revTPSS gives ordered RbAuI1.5Cl1.5 [P1, No. 1] an effective mass of electrons of 0.15 m₀.
PBEsol predicts that Zn2CdO3 [R3, No. 146] (remark: doubtful: the gap is so narrow that the bands may be inverted) has an effective mass of electrons of 0.07 m₀.
revPBE+D3(BJ) predicts that Ga2CS [R3m, No. 160] has an effective mass of electrons of 0.33 m₀.
r²SCAN gives PbSnSi3Ge5 [P1, No. 1] (remark: doubtful) an effective mass of electrons of 0.12 m₀.
PBE gives ScGe2SbSe5 [P3m1, No. 156] (remark: doubtful) an effective mass of electrons of 0.58 m₀.
PBE+D3(BJ) gives In2GaSe3 [Cm] an effective mass of electrons of 0.08 m₀.
PBEsol predicts that InGaAl4P4As2 [C2] (remark: doubtful) has an effective mass of electrons of 0.37 m₀.
PBEsol gives KLiTaNbO6 [R3] an effective mass of electrons of 0.81 m₀.
PBEsol predicts that CdMgZn2S3Se [Cm] has an effective mass of electrons of 0.16 m₀.
PBE predicts that a 2D slab of Pb5Ge3Se8 has an effective mass of electrons of 0.91 m₀.
r²SCAN predicts that Pb4SO3 [Pm, No. 6] has an effective mass of electrons of 0.78 m₀.
PBE+U predicts that BiSbV2O8 [P422, No. 89] (remark: doubtful) has an effective mass of electrons of 0.97 m₀.
PBEsol gives CuAu-type In0.5Ga0.5P an effective mass of electrons of 0.08 m₀. Experiment gives In0.5Ga0.5P (alloy, F-43m) an electron mass of 0.092 m_e (film, optically detected cyclotron resonance).
GLLB-SC gives a sheet of SiAs an effective mass of electrons of 0.25 m₀.
LDA predicts that CsK3Se6 [Cm] has an effective mass of electrons of 0.56 m₀.
PBE predicts that ordered Sn0.5Si0.5O2 [Fmmm, No. 69] has an effective mass of electrons of 0.52 m₀.
LDA predicts that ordered CaSnSi0.5Ge0.5O5 [C2, No. 5] has an effective mass of electrons of 0.38 m₀.
PBEsol+D3 predicts that a 2D slab of ZnPS3 [C2/m, No. 12] (1L nanosheet) has an effective mass of electrons of 0.26 m₀.
PBEsol gives a 2D slab of ordered WSe0.5Te1.5 [C2/m, No. 12] (1L nanosheet) an effective mass of electrons of 0.39 m₀.
r2SCAN+D3(BJ)-ATM predicts that ordered Sc0.5In0.5N [P3m1, No. 156] has an effective mass of electrons of 0.22 m₀.
r2SCAN+D3(BJ) predicts that GaAl3Sb2As2 [Amm2] (remark: doubtful) has an effective mass of electrons of 0.17 m₀.
PBEsol predicts that Hf2LaKO6 [I-42m, No. 121] (remark: doubtful) has an effective mass of electrons of 1.95 m₀.
PBEsol predicts that ordered In0.2Ga0.6Al0.2P0.4As0.6 [Cm, No. 8] has an effective mass of electrons of 0.06 m₀.
LDA gives NbScO4 [Cmc2_1, No. 36] an effective mass of electrons of 1.46 m₀.